Computed values

RbKScF5 (space group Pmmm); r2SCAN meta-GGA; mean atomic volume 19 A^3/atom
SrMgCu2Ge2 (space group P-3m1); r2SCAN meta-GGA; mean atomic volume 19 A^3/atom
NbW2S4Te2 (space group Cm); BEEF-vdW; mean atomic volume 22 A^3/atom
V2AlC (space group R3m); r2SCAN meta-GGA; mean atomic volume 12 A^3/atom
RbK3Po2 (space group P-4m2); r2SCAN meta-GGA; mean atomic volume 51 A^3/atom
SrBi2HfO6 (space group R3), at p = 3 GPa; r2SCAN+D3(BJ); mean atomic volume 15 A^3/atom
KYO2 (space group P63/mmc); DFT (PBEsol); mean atomic volume 16 A^3/atom
rock-salt TaC (space group Fm-3m), ε_biax = +1.6% in the (110) plane; HSE06 hybrid DFT; mean atomic volume 11 A^3/atom; vs experiment: unstrained TaC (Fm-3m): volume 11.04 Å³/atom (diffraction)
BaSrBiAsO6 (space group R3); r2SCAN meta-GGA; mean atomic volume 14 A^3/atom
SrMg2P2O8 (space group R-3); r2SCAN+D4; mean atomic volume 11 A^3/atom
LaPtAs (space group I4_1md); OFR2; mean atomic volume 22 A^3/atom
InGa4P3Sb2 (space group R3m); r2SCAN meta-GGA; mean atomic volume 25 A^3/atom
Zr2CuAs4 (space group P-4m2), ε_biax = +1.5% in the (001) plane; HSE06 hybrid DFT; mean atomic volume 19 A^3/atom
PNO (space group Cc), ε_biax = +3% in the (001) plane; DFT-LDA; mean atomic volume 12 A^3/atom
YLuTi2N2O4 (space group C2); MACE-MPA-0 (machine-learned potential); mean atomic volume 12 A^3/atom
CsNaHgS2 (space group I-4m2); HSE06 hybrid DFT; mean atomic volume 28 A^3/atom
Ba2FeWO6 double perovskite (space group Fm-3m); PET-OMat-S (machine-learned potential); mean atomic volume 14 A^3/atom; vs experiment: volume 13.46 Å³/atom (diffraction)
Ba2SrNBi (space group P4/mmm); HISS+SOC; mean atomic volume 32 A^3/atom
A15 Ti3Pd; DFT (PBEsol); mean atomic volume 16 A^3/atom
RuAl3 (space group C2/c); N12; mean atomic volume 15 A^3/atom
TiNbP2 (space group P-3m1); HSE06 hybrid DFT; mean atomic volume 15 A^3/atom
CaCdC2N4 (space group R-3m), 1 + 1 superlattice; PET-OMAD-S (machine-learned potential); mean atomic volume 14 A^3/atom
Mo2IrSi3 (space group P4/mmm), ε_biax = +1% in the (110) plane; HSE06 hybrid DFT; mean atomic volume 13 A^3/atom
VPd2Au (space group Fmmm); DFT (PBEsol); mean atomic volume 15 A^3/atom